{"compound": "AsTeI", "space_group": "P63mc", "method": "vdW-DF3-opt2", "density [g/cm3]": 5.78, "energy above the lowest-energy combination of other phases [meV atom⁻¹]": -40}
{"compound": "Na₂BH₆N", "space_group": "Pmma, No. 51", "method": "DFT-r2SCAN", "net spin moment [μB/atom]": 0.0}
{"compound": "SrSeO₃", "space_group": "P2₁/m, No. 11", "method": "rev-vdW-DF2", "density [g/cm3]": 4.64, "energy above the lowest-energy combination of other phases [meV atom⁻¹]": -119}
{"compound": "Nb₃Sb₄Te₃(111)", "space_group": "Im3̄m, No. 229", "method": "DFT-r2SCAN", "E_surf [J/m^2]": 0.8}
{"compound": "niobium-doped MoS₂ with a dopant concentration of 10^20.7 cm⁻³, grown at 1100 °C and anion share 0.7", "method": "r²SCAN", "log₁₀ of the free-hole density nh in cm⁻³": 20.70, "acceptor ionization energy [eV]": 0.0980, "solid solubility as log10(atoms/cm³)": 20.82, "thermodynamic supersaturation [eV]": -0.0898}
{"compound": "CsCaHfF7", "space_group": "Pbcm", "method": "DFT-r2SCAN", "net spin moment [μB/atom]": 0.0}
{"compound": "Si: silicon with 1 As and 1 C added, and 3 Si removed, structure 393458", "method": "PBEsol", "E_rel (start = 0) [eV]": -0.61}
{"compound": "CsCaC₃N₃(100)", "space_group": "Fm3̄m, No. 225", "method": "r²SCAN+rVV10", "E_surf [J/m^2]": 0.2}
{"compound": "D022 NbPd3", "space_group": "I4/mmm", "method": "DFT-PBE", "atomic volume [A^3/atom]": 16, "experiment": "volume 14.90 Å³/atom (diffraction)"}
{"compound": "Nb₂Zr₃Si₃B", "space_group": "P6₃/mcm, No. 193", "method": "DFT-r2SCAN", "net spin moment [μB/atom]": 0.0}
{"compound": "CrB-type VB", "method": "DFT-PBE", "heat of formation [eV/atom]": -0.9, "experiment": "formation enthalpy -138.49 kJ/mol (298 K)"}
{"compound": "TaTeSe", "space_group": "R3m, No. 160", "method": "optB86b-vdW", "atomic volume [A^3/atom]": 24}
{"compound": "copper thorium nitride Cu₂ThN₂", "space_group": "P3̄m1, No. 164", "system": "(101̄2) face", "method": "DFT-r2SCAN", "ionization potential [eV]": 2.5}
{"compound": "Ag2ZrCl6", "space_group": "P-31m", "method": "DFT-PBEsol", "net spin moment [μB/atom]": 0.0}
{"compound": "C15 Os₂Th(111)", "system": "same facet, different termination", "method": "DFT-PBE", "E_surf [J/m^2]": 2.0}
{"compound": "PtCu intermetallic", "space_group": "P4/mmm, No. 123", "system": "(101) face", "method": "DFT-PBE", "E_surf [J/m^2]": 1.4}
{"compound": "MgIrSn intermetallic", "space_group": "F4̄3m, No. 216", "method": "DFT-r2SCAN", "density [g/cm3]": 9.18, "energy above the lowest-energy combination of other phases [meV atom⁻¹]": 11, "E_coh [eV/atom]": 4.43, "density of states at the Fermi level [per eV per atom]": 0.49}
{"compound": "silver tantalum oxide AgTa₃O₈", "space_group": "C2/c, No. 15", "method": "DFT-r2SCAN", "atomic volume [A^3/atom]": 12}
{"compound": "strontium magnesium fluoride SrMgF₄", "space_group": "Cmc2₁, No. 36", "method": "DFT-r2SCAN", "calculated Eg^dir [eV]": 7.81}
{"compound": "Re3As7", "space_group": "Im-3m", "system": "(110) surface", "method": "DFT-r2SCAN", "E_surf [J/m^2]": 0.9}
{"compound": "rubidium yttrium sulfide RbYS₂", "space_group": "R3̄m, No. 166", "method": "DFT-HSE06", "calculated Eg^dir [eV]": 4.02}
{"compound": "AuTe₂I", "space_group": "P2₁/c, No. 14", "method": "DFT-HSE06", "calculated Eg^dir [eV]": 1.64}
{"compound": "Pd₂MnIn intermetallic", "space_group": "Fm3̄m, No. 225", "method": "DFT-r2SCAN", "heat of formation [eV/atom]": -0.6}
{"compound": "Cs₂Pd₂Pt intermetallic", "space_group": "P3m1, No. 156", "method": "DFT-r2SCAN", "density [g/cm3]": 5.41, "energy above the lowest-energy combination of other phases [meV atom⁻¹]": 8, "E_coh [eV/atom]": 3.17, "density of states at the Fermi level [per eV per atom]": 0.52}